{"compound": "mercuric fluoride", "space_group": "#136", "method": "GGA-PBEsol", "remark": "doubtful", "average nearest-neighbor distance [Å]": 2.280}
{"compound": "Al4Se4TeS", "space_group": "#25", "system": "(100)-plane biaxial strain: +3%", "method": "WC", "calculated Eg [eV]": 2.02}
{"compound": "Ba2AgAl2O6", "space_group": "#12", "method": "MVS", "density of states within about 0.4 eV of the Fermi energy [states/eV per atom]": 0.190}
{"compound": "Al2Zr2TeSe", "space_group": "#99", "system": "(110)-plane biaxial strain: +2%", "method": "OFR2", "average volume per atom [Å3/atom]": 21.8}
{"compound": "Ba3GeAlSn2", "space_group": "#44", "system": "under uniaxial strain of -4.5% in the [100] direction", "method": "HSE", "calculated Eg [eV]": 0.00}
{"compound": "Ta2NbMo3", "space_group": "I4/mmm", "system": "I4/mmm order with 67% unlike pairs", "method": "DFT-LDA", "density of states within about 0.4 eV of the Fermi energy [states/eV per atom]": 0.752}
{"compound": "NaLi3Nb4O12", "space_group": "#229", "method": "HSE", "average volume per atom [Å3/atom]": 12.0}
{"compound": "Cs4Au2AsP", "space_group": "Amm2", "system": "-2.4% uniaxial strain along [100]", "method": "HSE", "average volume per atom [Å3/atom]": 36.3}
{"compound": "LiAgScAlSe4", "space_group": "#39", "method": "HSE", "enthalpy of formation [eV/atom]": -1.15}
{"compound": "LaPtGaO6", "space_group": "P312", "method": "OFR2", "enthalpy of formation [eV/atom]": -1.69}
{"compound": "calcium indate", "space_group": "#139", "observed": "CaIn2O4 (orthorhombic, Pnma): band gap 3.88 eV (powder, diffuse reflectance)", "method": "DSH", "calculated minimum direct band gap [eV]": 3.025}
{"compound": "AlBNAs", "space_group": "#156", "method": "HSE", "calculated Eg [eV]": 0.00}
{"compound": "TiC", "space_group": "P63/mmc", "method": "rSCAN", "calculated Eg [eV]": 0.00}
{"compound": "Ti3CoBi", "space_group": "#11", "method": "HSE", "density of states within about 0.2 eV of the Fermi energy [states/eV per atom]": 0.400}
{"compound": "Mg3Zr2TaZn3Sn3", "space_group": "#2", "system": "P-1 ordered phase, 56% dissimilar pairs", "method": "HSE", "calculated Eg [eV]": 0.00}
{"compound": "MgZnAl4Se8", "space_group": "#160", "method": "HSE", "calculated Eg [eV]": 1.71}
{"compound": "Nb3Co2Al3", "space_group": "#189", "method": "GGA-PBEsol", "average volume per atom [Å3/atom]": 15.0}
{"compound": "C14H4S12", "space_group": "P-1", "system": "at 4 GPa", "method": "PBEsol+D3(BJ)", "calculated minimum direct band gap [eV]": 0.598}
{"compound": "Cd3ZnS4", "space_group": "R-3m", "method": "B1WC", "calculated minimum direct band gap [eV]": 1.056, "median energy of optical excitations [eV]": 5.530}
{"compound": "YCoMn", "space_group": "Pmma", "method": "PET-OMat-S (machine-learned potential)", "shear modulus (VRH average) [GPa]": 40.10, "Hill-averaged Young's modulus [GPa]": 107.5, "polycrystalline Poisson's ratio ν (Hill average)": 0.340, "longitudinal sound speed in the polycrystalline material [km s⁻¹]": 5.078, "transverse elastic wave velocity in the polycrystal [km s⁻¹]": 2.501, "Debye temperature from elastic constants [K]": 322.0}
{"compound": "FePd3Ag", "space_group": "#63", "method": "r²SCAN", "density of states within about 0.2 eV of the Fermi energy [states/eV per atom]": 0.467, "spin polarization near the Fermi level [%]": -49.02, "maximum site-projected spin moment [μB]": 3.563}
{"compound": "Nb5Pb", "space_group": "#65", "system": "applied [001]–[100] shear of +1.2%", "method": "PET-MAD-S 1.6 (machine-learned potential)", "elastic strain energy [meV/atom]": 0.383, "stress in shear [GPa]": 0.576}
{"compound": "Sr2HgGe", "space_group": "#123", "system": "P4/mmm ordered phase, 67% dissimilar pairs", "method": "PET-OMAD-S (machine-learned potential)", "transverse elastic wave velocity in the polycrystal [km s⁻¹]": 1.881, "Debye temperature from elastic constants [K]": 202.8}
{"compound": "FeSb2O6", "space_group": "#136", "method": "PBEsol+DMFT", "highest long-lived on-site d-electron moment in the paramagnetic (PM) phase [μB]": 3.833, "maximum short-time (τ = 0) d-shell moment [μB]": 3.861}